DFT results

Sr2IrPtGe6 (Amm2)
functional: r²SCAN+SOC
cell volume per atom: 20 Å³ per atom

beta-cristobalite silicon(IV) oxide (I-42d)
functional: WC
cell volume per atom: 16 Å³ per atom
lab value: SiO2 (P3221): volume = 13.03 Å³/atom (diffraction)

Cd2SbAsS4Br2 (Cm)
functional: r²SCAN+rVV10+SOC
cell volume per atom: 24 Å³ per atom

ordered ZrPtGe0.5Si0.5 (R3m)
functional: PET-OMat-S (machine-learned potential)
cell volume per atom: 20 Å³ per atom

ordered Ga0.25Al0.75N (P3m1), at 20 GPa
functional: vdW-DF3-opt2
cell volume per atom: 10 Å³ per atom

ordered GaP0.6Sb0.4 (R3m)
functional: PBEsol
cell volume per atom: 23 Å³ per atom

Ti3Ta3Al2C4 (P-3m1)
functional: TM
cell volume per atom: 13 Å³ per atom

zinc-blende mercury(II) selenide (F-43m), -1% axial strain in the [111] direction
functional: LDA
cell volume per atom: 28 Å³ per atom
lab value: unstrained HgSe (F-43m): volume = 27.98 Å³/atom (diffraction)

Be2Zn3Se3TeS (Cm)
functional: PBEsol
cell volume per atom: 20 Å³ per atom

MgS (P4/nmm)
functional: r²SCAN+D3(BJ)
cell volume per atom: 20 Å³ per atom
lab value: MgS (Fm-3m): volume = 17.61 Å³/atom (diffraction)

tetragonal silver tetraiodocadmate (I-42m), +2.4% (100) biaxial strain
functional: PET-OMat-S (machine-learned potential)
cell volume per atom: 41 Å³ per atom

L21 MnFe2Ga (Fm-3m)
functional: r2SCAN
remark: not the ground state
cell volume per atom: 12 Å³ per atom

SrHfP2 (R-3m)
functional: LDA
cell volume per atom: 21 Å³ per atom

CaZnCN (P4/nmm)
functional: MACE-MPA-0 (machine-learned potential)
cell volume per atom: 13 Å³ per atom

Sb2SO6 (C2/c), -1.5% (010) biaxial strain
functional: r2SCAN
cell volume per atom: 14 Å³ per atom

Al4NPAs2 (P-42m), -1% (001) biaxial strain
functional: MS2
cell volume per atom: 18 Å³ per atom